Calculated properties

Crystal	Space group	System	Functional	Remark	Maximum zone-center phonon frequency (no LO-TO splitting) [cm^-1]	observed
TiGa8	I4/mmm, no. 139	-	PET-OMAD-S (machine-learned potential)	without LO-TO splitting	195	-
PtNi5	P2/m	-	MACE-MPA-0 (machine-learned potential)	without LO-TO splitting	268	-
ZrPI	-	sheet, +3% biaxial strain in its plane	DFT-PBEsol	without LO-TO splitting	296	-
L12 LaSn3	Pm-3m, no. 221	-	DFT-PBE	without LO-TO splitting	136	-
RbAgI2	P-3m1, no. 164	-	PET-MAD-S 1.6 (machine-learned potential)	without LO-TO splitting	100	-
wurtzite InSb	P63mc, no. 186	-1% biaxial strain in the (11-20) plane	revPBE+D3(BJ)	without LO-TO splitting	186	unstrained InSb (zincblende, F-43m): highest zone-centre phonon 179.6 cm⁻¹ (300 K, polarized micro-Raman)
Pb2BiNbO6	P4/mmm, no. 123	-	DFT-PBE	without LO-TO splitting	680	-
YSc2AlN4	I4/mmm, no. 139	-	PET-OMat-S (machine-learned potential)	without LO-TO splitting	538	-
IrCu2	P-3m1, no. 164	-	DFT-PBEsol	without LO-TO splitting	255	-
rock-salt TiN	Fm-3m	at 9 GPa	DFT (LDA)	without LO-TO splitting	583	-
Ba3TaTi2O9	P4/mmm	-	MACE-MPA-0 (machine-learned potential)	without LO-TO splitting	555	-
Pd2CoNiGe2	P-6m2, no. 187	-	PET-OMat-S (machine-learned potential)	without LO-TO splitting	269	-
CuAu-I ordered InGaAs2	-	+0.75% biaxial strain in the (001) plane	PET-MAD-S 1.6 (machine-learned potential)	without LO-TO splitting	237	-
CdZnS2	P3m1, no. 156	-4.5% biaxial strain in the (0001) plane, other dimensions held	DFT-PBE	without LO-TO splitting	363	-
rutile-type ZrO2	-	+3.6% biaxial strain in the (001) plane, other dimensions held	DFT-PBEsol	without LO-TO splitting	688	unstrained ZrO2 (monoclinic, P21/c): highest zone-centre phonon 753 cm⁻¹ (powder, Raman spectroscopy)
CaInAs	P63/mmc, no. 194	-	PET-MAD-S 1.6 (machine-learned potential)	without LO-TO splitting	201	-